crystal; symmetry; theory; remark; E_form [eV per atom]; experiment
orthorhombic Sc5Ni4Si6; Immm; DFT-PBE; -; -0.86; -
orthorhombic LiTaO3; Pnma; WC; doubtful: it includes the strain energy of another functional's geometry; -2.75; LiTaO3 (rhombohedral, R3c): formation enthalpy = -1416 kJ/mol, or -2.935 eV/atom (powder, 298 K, oxide melt solution calorimetry with thermochemical cycle)
rhombohedral Ga2SbF; R-3m; DFT-PBEsol; -; -0.64; -
orthorhombic GeSb2S2Te2; Imm2; PET-OMat-S (machine-learned potential); -; -0.07; -